When Sr2As6O11 [P1] is calculated with r2SCAN, the electron Frohlich coupling is 5.88, the hole Frohlich coupling is 5.60 and the mean longitudinal polar phonon is 45 meV.

When MnSe4Zn3 [I-42m] is calculated with r2SCAN and PBEsol+U (remark: signs depend on the cell's orientation), the piezoelectric strain coefficient (d14) is 0.9 pC/N and the piezoelectric strain coefficient (d36) is 0.7 pC/N.

We ran r2SCAN+U on FeGaO4Zn [Imma] and found that its rms displacement along one axis at 298 K (Zn) is 0.072 Å, its rms displacement along one axis at 298 K (Fe) is 0.066 Å, its rms displacement along one axis at 298 K (Ga) is 0.064 Å and its rms displacement along one axis at 298 K (O) is 0.069 Å.

When InY2 [P6_3/mmc] is calculated with r2SCAN, the volume is 28.4 Å³/atom. Measurements on it find a volume of 28.26 Å³/atom (diffraction).